Within Stillinger-Weber (force field), CdZn5S3Se3 (Cm) is found to have a lowest optical phonon at the zone centre (negative if imaginary) of 73.35 cm⁻¹.
B33 CuZr was studied in rev-vdW-DF2, where its density of states within about 0.2 eV of the Fermi level equals 0.967 states/eV per atom and its mean Fermi velocity equals 2.416 10⁵ m/s.
Experiment gives unstrained Na2GeO3 (Cmc21) a volume of 13.78 Å³/atom (diffraction). Within r2SCAN, sodium germanate (Na₂GeO₃) (#36) (-1.5% biaxial strain in the (001) plane) is found to have a volume of 13.5 Å³/atom.
HfSi3O8 (C222) was studied in PBEsol+U (remark: doubtful), where its hole mass (harmonic mean over directions) equals 2.381 m_e.